Simulation summary

Compound	Symmetry	System	experimental value	Theory	Result
Co2Pd2Fe	R3m	-	-	PET-OMat-S (machine-learned potential)	elastic modulus C44 12.95 GPa; Poisson's ratio (Voigt–Reuss–Hill average) 0.426; polycrystalline longitudinal elastic wave velocity v_l 4.630 km/s; transverse acoustic velocity v_T in polycrystalline form 1.666 km/s; Debye temperature from elastic constants 239.4 K
Ta1 W7	C2/m	-1.5% biaxial strain in the (001) plane	-	GFN1-xTB (tight binding)	atomic volume 16 Å3/atom
Ba3 O9 Ti2 Zr1	Pmm2	at 1.5 GPa	-	hybrid DFT (HSE06)	calculated bandgap 3.6 eV
orthorhombic perovskite BaPbO3	-	-	volume = 15.44 Å³/atom (diffraction)	DFT (r2SCAN)	atomic volume 16 Å3/atom
Bi1 Cu1 F1 N1	P3m1	-	-	WC	m_e* 0.74 m_0
WC-type VC	-	-	-	PET-MAD-S 1.6 (machine-learned potential)	energy relative to the rock-salt phase 226.5 meV per atom
Ge3 Ni2	P-3m1	-	-	PET-OMat-S (machine-learned potential)	incompressibility 111 GPa
Cd1 Cu2 O4 Sn1	P-3m1	at 1 GPa	-	PET-OMat-S+D3(BJ) (machine-learned potential)	atomic volume 13 Å3/atom